Computed values

According to DFT (PBEsol), Re₃MoO₁₂ (space group P4/mmm, No. 123) has a volume per atom of 13.4 Å³/atom.
According to MACE-MPA-0 (machine-learned potential), ordered In₀.₅GaAl₀.₅S₃ (space group R3, No. 146) (remark: without LO-TO splitting) has an ω_max(Γ) of 336 cm^-1.
At the DFT (PBEsol) level, monoclinic HfO2 (space group P21/c) (-1.2% biaxial strain in the (001) plane) shows an electron effective mass of 1.22 m0.
At the DFT (PBEsol) level, Hf₃Zn (space group Pmm2, No. 25) shows a theoretical density of 12.70 g/cm^3, an avg. NN distance rNN of 2.964 Å, a unit-cell parameter a of 3.030 Å, a lattice constant b of 4.964 Å, a c-axis length of 5.222 Å and a ⟨d⟩ from the Hf site to its 12 NNs of 3.030 Å.
At the SevenNet-0+D3(BJ) (machine-learned potential) level, GaAlAsSb (space group P3m1) (-0.5% uniaxial strain along [1-100]) shows a strain energy of 0.116 meV per atom and an axial stress under uniaxial loading (tensile positive) of -0.289 GPa.
According to DFT (LDA), MoP₂ (space group Cmc2₁, No. 36) (applied [100]–[010] shear of +4.5%) has a D(E) averaged from about 0.2 eV below to about 0.2 eV above EF of 0.164 states/eV per atom, a strain energy of 11.81 meV per atom and a shear stress of 5.886 GPa.
At the DFT (r2SCAN) level, ordered Zr₀.₅Ti₀.₅Si (space group Pmc2₁, No. 26) (+2% strain applied along the [001] axis) shows a volume per atom of 16.5 Å³/atom.
According to hybrid DFT (HSE06), ordered MoS₁.₅Te₀.₅ (space group P3m1, No. 156) (-0.5% strain applied along the [112̄0] axis) has a theoretical band gap of 0.60 eV.
According to DFT (PBE), B20 FeSi has a bulk modulus of 220 GPa. In experiments on it, the bulk modulus is 168.9 GPa (ultrasonic interferometry with synchrotron X-rays).
According to DFT (PBE), PdNi (space group R3̄m, No. 166) has a density of states at the Fermi level of 1.650 states/eV per atom, an average band velocity magnitude at EF of 2.855 10⁵ m/s, a spin polarisation in the vicinity of the Fermi level of -82.63 % and a maximum site-projected spin moment of 0.859 μB.
According to PBE+D3(BJ), Ag₂SeBr₆ (space group Fm3̄m, No. 225) has an electron effective mass of 0.25 m0.
At the MACE-MPA-0 (machine-learned potential) level, Fe₄RhCo₃ (space group P4/mmm, No. 123) ((001) biaxial strain, ε = -3.6%) shows a volume per atom of 12.0 Å³/atom.
At the DFT (PBEsol) level, BaAl₄ (space group I4/mmm, No. 139) ((100) plane strained biaxially by -4.5%, remaining dimensions unchanged) shows a D(E) averaged from about 0.2 eV below to about 0.2 eV above EF of 0.274 states/eV per atom.
According to DFT (PBE), Ba2BiSbS6 (space group C2/m) (+4.5% uniaxial strain along [100], other dimensions held) (remark: doubtful: the gap is so narrow that the bands may be crossed or inverted) has a theoretical minimum vertical band gap of 0.127 eV.
At the DFT (PBEsol) level, GaSbP₂ (space group P4̄m2, No. 115) (lattice fixed to that of GaAlP₂) (remark: without LO-TO splitting) shows an ω_max(Γ) of 411 cm^-1.
At the DFT (PBE) level, a sheet of ReWS3Se (on the lattice of NbWS3Se) shows a D(E) averaged from about 0.2 eV below to about 0.2 eV above EF of 0.530 states/eV per atom.